Computed values

Calculations on a substitutional bismuth impurity at the tellurium site (Bi_Te) in trigonal WMoS3Te in P3m1, #156 (1 in 4) with r²SCAN+rVV10 (remark: doubtful: it includes the strain energy of another functional's geometry) yield a substitution energy of 1.29 eV.
With DFT-r2SCAN, we obtain for the (001) surface of TiGeSi in P2/c (8.6 Å film) (remark: doubtful: it includes the strain energy of another functional's geometry) a surface energy per unit area of 1.75 J m-2.
With DFT (LDA), we obtain for rhombohedral LaCo2Ge in R-3m, #166 (remark: doubtful) a density of electronic states g(E) within roughly 0.2 eV on either side of the Fermi level of 0.743 states/eV per atom.
Calculations on a neutral missing mercury atom (v_Hg) in orthorhombic CdHgPI in Pmm2, #25 (32-atom cell) with DFT-PBEsol yield a total spin moment per cell of 2 Bohr magnetons and a max. atomic spin moment ms of 0.319 Bohr magnetons.
Calculations on a two-dimensional crystal of monoclinic ordered Hf0.5Zr0.5S2 in C2/m, #12 (2 layers) with PBE0@PBE yield an ionization potential of 7.23 eV.
Calculations on neutral antisite germanium on the nickel sublattice (Ge_Ni) (next to 8 Ni and 4 Si) in tetragonal ordered Ni3Ge0.5Si0.5 in P4/mmm, #123 (32-atom cell) with DFT-PBE yield a density of electronic states g(E) within roughly 0.4 eV on either side of the Fermi level of 0.565 states/eV per atom.
With DFT-r2SCAN, we obtain for the FeB-type YNi (001) surface in Pnma, #62 (13.5 Å film) (remark: doubtful: it includes the strain energy of another functional's geometry) a surface energy per unit area of 1.38 J m-2.
Calculations on rhombohedral Y2Sc2InN5 in R3m, #160 with DFT-r2SCAN yield a cell length a of 3.332 angstrom and a lattice parameter c of 40.32 angstrom.
Calculations on alpha-cristobalite SiO2 in P41212 with HSE06@PBE yield a computed VBM–CBM gap of 7.43 eV. In the lab, SiO2 (phase not stated) shows a band gap of 9.0 eV (indirect).
Calculations on a substitutional lanthanum impurity at the lutetium site (La_Lu) in orthorhombic Lu2CoAl8 in Cmmm, #65 (1 in 6) with SevenNet-l3i5 (machine-learned potential) yield a substitution energy of 0.48 eV.
Calculations on rock-salt ScP in Fm-3m with DFT-PBEsol yield a ΔHf of -1.56 eV atom⁻¹. Experimentally, it has a formation enthalpy of -343 kJ/mol, or -1.78 eV/atom (298 K, Knudsen effusion at 1767-2209 K).
Calculations on orthorhombic GeSc2Se2Te2 in Imm2, #44 with DFT-PBE yield a computed lowest direct bandgap of 0.243 eV.
With DFT (LDA), we obtain for the (010) surface of GeSe2 in Fdd2 (21.3 Å film) a mean NN distance of 2.362 angstrom, a height difference between the highest and lowest nuclei in the film of 20.18 angstrom and a min. internuclear distance of 2.345 angstrom.
Calculations on neutral antisite boron on the ruthenium sublattice (B_Ru) (site 2 of 2) in orthorhombic OsRu3B8 in Amm2, #38 (36-atom cell) with DFT (LDA) yield a density of electronic states g(E) within roughly 0.4 eV on either side of the Fermi level of 0.234 states/eV per atom.
Calculations on a substitutional indium impurity at the aluminum site (In_Al) in CuPt-ordered Ga0.5Al0.5As (1 in 7) with HSE06@PBE yield a computed widest DOS gap near the Fermi level EF of 1.453 eV and a computed occupied-unoccupied gap of 1.453 eV.
Calculations on a substitutional bismuth impurity at the tellurium site (Bi_Te) in trigonal MoReS3Te in P3m1, #156 (1 in 4) with optB88-vdW (remark: doubtful: it includes the strain energy of another functional's geometry) yield a substitution energy of 0.03 eV.
With DFT-PBEsol, we obtain for the (11-20) surface of HfVN2 in P-6m2 (8.9 Å film) a work function Φ of 3.89 eV.
With HSE06@PBE, we obtain for a two-dimensional crystal of monoclinic BiSbS3 in Cm, #8 (1 layer) a computed VBM–CBM gap of 1.78 eV.
Calculations on a neutral cesium interstitial (Cs_i) in CsCl-type CsH in Pm-3m, #221 (32-atom cell) with PBE+D3(BJ) yield a total spin moment per cell of 0.944 Bohr magnetons and a max. atomic spin moment ms of 0.052 Bohr magnetons.
Calculations on a neutral missing vanadium atom (Va_V) in L21 VFe2Sn (32-atom cell, from the pure elements) with DFT-PBEsol (remark: not the ground state) yield an E_form of 1.38 eV.
Calculations on the tetragonal LaCuOSe (100) surface in P4/nmm, #129 (6.0 Å film) with DFT-r2SCAN yield a mean NN distance of 2.330 angstrom, a height difference between the highest and lowest nuclei in the film of 4.385 angstrom and a min. internuclear distance of 2.253 angstrom.
Calculations on I substituting for Se (next to 3 Hf) in HfSnSe4 in P-3m1 (1 in 16) with TPSS (remark: doubtful: it includes the strain energy of another functional's geometry) yield a substitution energy of 0.59 eV.
With DFT-PBEsol, we obtain for a (11-20) film of CrB2 (about 7 Å thick, with Mo for the outermost Cr) a mean NN distance of 1.863 angstrom, a thickness excluding van der Waals radii of 6.157 angstrom and a substituent–host nearest-neighbor distance in the film of 2.201 angstrom.
Calculations on hexagonal ordered TiSi0.5Ge0.5 in P-6m2, #187 with DFT-PBEsol yield a lowest optical-branch frequency at the BZ center (negative for an imaginary mode) of 180.2 cm⁻¹.